DFT results

| crystal | space group | case | functional | calculated energy gap [eV] | expt. |
|---|---|---|---|---|---|
| HfNi2Si2 | I4/mmm | - | PBE | 0.00 | - |
| Ta2O5 | Cmmm | started as Cmmm | HSEsol | 3.48 | Ta2O5 (Amm2): band gap = 4.0 eV (powder, diffuse reflectance) |
| altaite (lead telluride) | - | - | PBE | 0.83 | band gap = 0.31 eV (rock salt, 300 K) |
| monoclinic TiWO<sub>5</sub> | #6 | at the lattice parameters of ZrWO<sub>5</sub> | LDA | 0.51 | - |